First-principles data

- CoPd3Cu4 (Im-3m, #229), double counting: fixed, bands: r2scan, kelvin: 600: r²SCAN+DMFT at 600 K with a fixed double counting magnetic ions' share of the states at the poorer edge of the gap by DMFT, taken as 0 if there is no gap or a wide band sets it 0.00 %
- Fe6CoPt (Pm-3), (111) surface: r2SCAN work function 4.22 eV
- Ca2SnS4 (P-4), wavelength: 589: HSE06 refractive index at 589 nm on HSE06's bands 2.19, birefringence at 589 nm on HSE06's bands 0.128
- CaZn2O3 (Pmn2_1, #31): r2SCAN density 4.83 g/cm³, energy above competing phases 25 meV/atom, cohesive energy 4.40 eV/atom
- Bi2I (Cmcm): r²SCAN+rVV10 density 7.79 g/cm³, cohesive energy 2.37 eV/atom, states at Fermi level 0.153 per eV per atom
- Cu3Be2O5 (P4_2/mmc, #131): r²SCAN+U largest altermagnetic splitting 1.15 eV, mean altermagnetic splitting 0.429 eV, lead of the best altermagnetic order over the best other 0.1 meV per magnetic atom
- Rb2PtC2 (P-3m1, #164): r²SCAN+rVV10 net magnetic moment 0.00 μB/atom
- MnOs (Pm-3m, #221): r2SCAN density 15.13 g/cm³, energy above competing phases 55 meV/atom, cohesive energy 5.73 eV/atom, states at Fermi level 0.44 per eV per atom
- Ti5N4 (I4/m, #87), non-spin-polarized: r2SCAN volume 10.5 Å³/atom
- InHf3N5 (P6_3/mmc, #194): r2SCAN volume 14.0 Å³/atom
- TiP3N6 (Pca2_1, #29): r²SCAN+rVV10 computed least direct gap 1.39 eV
- CoNi (P-6m2, #187): r2SCAN largest atomic moment 1.96 μB, magnetisation 1.40 T, size of the spin polarisation at Fermi level 71 %, lead of parallel spins over the best other order 18 meV per magnetic atom; vs experiment: CoNi (alloy, Fm-3m): saturation moment per atom 1.235 μB (magnetic induction); CoNi (Fm-3m): ordered moment 1.8 μB (for Co, neutron diffraction)